DFT results

| Formula | Symmetry | System | Method | Volume [Å³/atom] | lab value |
|---|---|---|---|---|---|
| orthorhombic Pd2 Ta1 | Immm, no. 71 | under biaxial strain of +3.6% in the (001) plane | PET-OMat-S (machine-learned potential) | 16.6 | unstrained Pd2 Ta1 (Immm): volume = 15.36 Å³/atom (diffraction) |